{"compound": "CuSiPS", "space_group": "#160", "method": "MACE-MPA-0+D3(BJ) (machine-learned potential)", "bulk elastic modulus [GPa]": 95}
{"compound": "YF₃", "space_group": "#59", "method": "PET-OMAD-S (machine-learned potential)", "V/N [Å^3/atom]": 11.5, "measured": "YF3 (Pnma): volume 11.95 Å³/atom (diffraction)"}
{"compound": "SnTaBa₂O₆", "space_group": "#123", "method": "r2SCAN", "DOS within ~0.2 eV of EF [states/eV per atom]": 0.099}
{"compound": "Ge₃Se", "space_group": "#63", "method": "r2SCAN", "V/N [Å^3/atom]": 20.6}
{"compound": "SnHf₄S₉Se", "space_group": "#156", "method": "PBEsol0", "computed Eg (direct) [eV]": 2.861}
{"compound": "PtFeTi₂", "space_group": "#123", "method": "PBEsol", "volumetric mass density [g cm⁻³]": 10.46, "mean NN distance [Å]": 2.574, "a [Å]": 2.840, "lattice parameter c [Å]": 6.823, "mean distance between the platinum site and the 14 closest atoms [Å]": 2.881}
{"compound": "B2 TiPd", "space_group": "Pm-3m", "system": "at 2.5 GPa", "method": "r2SCAN", "computed band gap [eV]": 0.00}
{"compound": "PtNb₃O₈", "space_group": "#8", "method": "PBEsol", "remark": "without LO-TO splitting", "top zone-centre optical mode [cm^-1]": 942}
{"compound": "ZnSc2Zr", "space_group": "P4/mmm", "method": "BEEF-vdW", "computed band gap [eV]": 0.00}
{"compound": "GaCdTiMg", "space_group": "#47", "system": "at the lattice parameters of MgTiZnGa", "method": "rMS-RPBEl", "DOS within ~0.2 eV of EF [states/eV per atom]": 0.444, "avg. Fermi velocity vF [10⁵ m/s]": 4.454}
{"compound": "Mo₄W₃", "space_group": "#42", "system": "pressure: 2 GPa", "method": "r2SCAN", "V/N [Å^3/atom]": 15.7}
{"compound": "Al₅Ga₂P₇", "space_group": "#160", "method": "GFN1-xTB (tight binding)", "V/N [Å^3/atom]": 21.7}
{"compound": "GeBi2Te4", "space_group": "I-4m2", "method": "rev-vdW-DF2", "formation energy [eV per atom]": -0.06, "measured": "GeBi2Te4 (R-3m): formation enthalpy -149.8 kJ/mol (powder, 298 K, EMF of concentration cells)"}
{"compound": "AgCu₃", "space_group": "#25", "method": "WC", "DOS within ~0.2 eV of EF [states/eV per atom]": 0.311}
{"compound": "ZnMnSc₂", "space_group": "#65", "system": "120° magnetic spiral", "method": "LDA", "remark": "doubtful: it includes the strain energy of another functional's geometry", "energy relative to the solution from a ferromagnetic initial guess [meV per Mn atom]": 1.080}
{"compound": "SnNbMo2S8", "space_group": "P-6m2", "method": "r²SCAN+D3(BJ)", "DOS within ~0.4 eV of EF [states/eV per atom]": 0.222}
{"compound": "C₁₂H₈Br₂AuN₄", "space_group": "#2", "system": "pressure: 10 GPa", "method": "HSE06+D3(BJ)", "computed band gap [eV]": 0.00}
{"compound": "NiSc₅", "space_group": "#194", "method": "MACE-MPA-0 (machine-learned potential)", "formation energy [eV per atom]": -0.03}
{"compound": "VS₃", "space_group": "#63", "system": "at the lattice parameters of NbS₃", "method": "HSE06+D3(BJ)", "magnetic moment [Bohr magnetons per atom]": 0.25}
{"compound": "Ga₂ScN₃", "space_group": "#38", "method": "r2SCAN", "computed band gap [eV]": 1.17}
{"compound": "ReMo₄S₉Te", "space_group": "#8", "system": "(001) in-plane biaxial strain of -1.6%", "method": "HSE06+D3(BJ)", "remark": "doubtful: the cells may be in different spin or electronic states, so their differences needn't come from the stated change", "maximum local spin moment [Bohr magnetons]": 0.585}
{"compound": "MgCdSe2", "space_group": "P-4m2", "method": "SevenNet-0 (machine-learned potential)", "G_VRH [GPa]": 15.87, "isotropic Young's modulus in the Voigt–Reuss–Hill (VRH) scheme [GPa]": 42.57, "elastic modulus C11 [GPa]": 71.55, "elastic modulus C12 [GPa]": 26.68, "elastic modulus C13 [GPa]": 38.18, "elastic modulus C33 [GPa]": 54.20}
{"compound": "Ga4SnSb2Te", "space_group": "Cm", "method": "r2SCAN", "formation energy [eV per atom]": -0.18}
{"compound": "SnSrSe₂", "space_group": "#8", "method": "r2SCAN", "V/N [Å^3/atom]": 30.0}
{"compound": "Hg₃Mg₃Se₅Te", "space_group": "#12", "method": "BLYP", "computed band gap [eV]": 0.00}
{"compound": "Pd₂PtCd", "space_group": "#123", "method": "r2SCAN", "V/N [Å^3/atom]": 15.9}
{"compound": "Nb₂Na₂Se₃S", "space_group": "#156", "method": "PBEsol", "effective mass of electrons [m₀]": 0.52}
{"compound": "chalcopyrite MgSiAs₂", "system": "[100]–[001] shear strain: +2.25%", "method": "PBEsol+D3(BJ)", "50th-percentile optical transition energy [eV]": 3.969, "E(ε) − E(0) [meV per atom]": 1.481, "stress in shear [GPa]": 0.936}
{"compound": "Cd2Zn2STe3", "space_group": "R3m", "method": "PET-OMAD-S (machine-learned potential)", "elastic modulus C44 [GPa]": 16.31, "ν (Hill average)": 0.335, "longitudinal sound velocity vl (polycrystalline) [km/s]": 3.506, "isotropic aggregate VS [km/s]": 1.746, "θD^el [K]": 190.4}
{"compound": "C₄H₈CuN₂O₄", "space_group": "#14", "method": "rVV10", "V/N [Å^3/atom]": 8.3, "measured": "volume 8.43 Å³/atom (298 K, diffraction)"}
{"compound": "SnTa₈", "space_group": "#139", "method": "HSE06", "DOS within ~0.2 eV of EF [states/eV per atom]": 0.788}
{"compound": "Ga₂ZnPt₄La", "space_group": "#166", "method": "PET-OMat-S (machine-learned potential)", "softest optical mode frequency at q = 0 (negative if unstable) [cm^-1]": 52.37}